compound  space group  method  remark  net magnetic moment [μB/atom]  measured
L12 Zr3Al  -  vdW-DF3-opt2  -  0.00  -
Heusler Mn2VAl  -  LAK  -  1.10  saturation moment per atom = 0.485 μB (L21, 5 K)
blythite (Mn5Si3O12)  -  HSE06+D3  D3 may have made this false  1.15  -
corundum-type vanadium trioxide  #167  r2SCAN+D3  in its own antiferromagnetic order  0.00  -
hexagonal vanadium diboride  -  revPBE+D3  -  0.00  -
nickelphosphide (trinickel phosphide)  -  rVV10  -  0.00  -
GdPt intermetallic  #62  vdW-DF2  in its own antiferromagnetic order  0.00  net moment = 3.35 μB/atom (at 4.2 K, from the spontaneous magnetisation)
braunite Mn7SiO12  -  DFT-LDA  -  0.17  -
Nd3Te4  I-43d  r2SCAN0  4f moments left out  0.05  -
IrSi3  P63mc  LAK  -  0.00  -
YGa intermetallic  #63  BEEF-vdW  -  0.00  -
potassium blue bronze (K3Mo10O30)  -  optB88-vdW  -  0.00  -
LiNiPO4  Pnma  vdW-DF3-opt2  in its own antiferromagnetic order  0.00  -
filled skutterudite EuRu4Sb12  -  HSE06+D3  -  0.41  saturation moment per atom = 0.365 μB (filled skutterudite, polycrystal, 2.1 K, saturated above 1 T)
UAl3  Pm-3m  DFT-LDA  in its own antiferromagnetic order  0.00  -
γ-dinickel orthosilicate  -  PBE+U  in its own antiferromagnetic order  0.00  -
almandine (Fe3Al2Si3O12)  -  r2SCAN+D3  D3 may have made this false  0.20  -
Mn2SiO4  Pnma  revPBE+D3  D3 may have made this false; in its own antiferromagnetic order  0.00  -
Co2Al5 intermetallic  #194  r2SCAN meta-GGA  -  0.00  -
manganese(II) metasilicate clinopyroxene  -  DFT-LDA  in its own antiferromagnetic order  0.00  -
Sc5Sn3  P63/mcm  GGA-PBEsol  -  0.00  -
KYbSiS4  #4  HSEsol  in its own antiferromagnetic order  0.00  -
PbFeO(BO3)  #62  HSE06 hybrid DFT  in its own antiferromagnetic order  0.00  -
Sc5Ga3  P63/mcm  PBE+D3  -  0.00  -